Computed values

CuPd4In [Cmmm] by DFT-r2SCAN → cell volume per atom 15.1 Å³ per atom
Ti3HfCN3 [P4/mmm], +4.5% uniaxial strain along [110] by DFT-HSE06 → cell volume per atom 10.4 Å³ per atom
Ti6C3N2 [C2/m], -2% isotropic strain within the (010) plane by SevenNet-l3i5 (machine-learned potential) → cell volume per atom 10.6 Å³ per atom
IrGe [P63mc] by DFT-PBEsol → cell volume per atom 20.5 Å³ per atom [experimental value: IrGe (Pnma): volume = 15.37 Å³/atom (diffraction)]
Ni9ZnSn2 [P4/mmm] by DFT-HSE06 (remark: doubtful) → cell volume per atom 12.4 Å³ per atom
KAlSnPbO6 [R3] by DFT-HSE06 → cell volume per atom 12.6 Å³ per atom
CoPt2Cu2 [P-3m1] by EAM (force field) → cell volume per atom 12.6 Å³ per atom
TaWCo4 [P-3m1] by EAM (force field) → cell volume per atom 12.9 Å³ per atom
Ti4MgSiC2 [P-6m2] by DFT (LDA) → cell volume per atom 13.5 Å³ per atom
Rb2SiSb2 [Ibam], +1% biaxial strain in the (010) plane by DFT-r2SCAN → cell volume per atom 40.2 Å³ per atom
Tl4SnSe8 [R3m], -0.75% uniaxial strain along [0001] by DFT-PBEsol → cell volume per atom 28.6 Å³ per atom
Sc4PtNi2Al [R-3m], -1.5% isotropic strain within the (0001) plane by HSE12s → cell volume per atom 17.1 Å³ per atom
ordered Mg0.4Zn0.6S [Imm2] by DFT-PBEsol → cell volume per atom 20.5 Å³ per atom
Cd2Zn4S2TeSe3 [Cm], +1% uniaxial strain along [001] by DFT-HSE06 → cell volume per atom 24.9 Å³ per atom
Pt5Ni3 [Cmmm] by EAM (force field) → cell volume per atom 13.3 Å³ per atom
Na2AuCuSe2 [C2/m] by SG4 → cell volume per atom 25.2 Å³ per atom